Within r2SCAN meta-GGA, LaLuO3 [P3m1] is found to have a volume per atom of 14.6 Å3/atom. When HfO2 (P21/c) is measured, the volume is 11.53 Å³/atom (diffraction). Within DFT (PBEsol), HfO2 [Pca21] is found to have a volume per atom of 11.0 Å3/atom. In experiments on BN (F-43m), the volume is 5.91 Å³/atom (diffraction). BN [No. 187] was studied in DFT-LDA, where its volume per atom equals 8.6 Å3/atom. Within MACE-MPA-0 (machine-learned potential), GeSiO4 [P21] is found to have a volume per atom of 15.9 Å3/atom.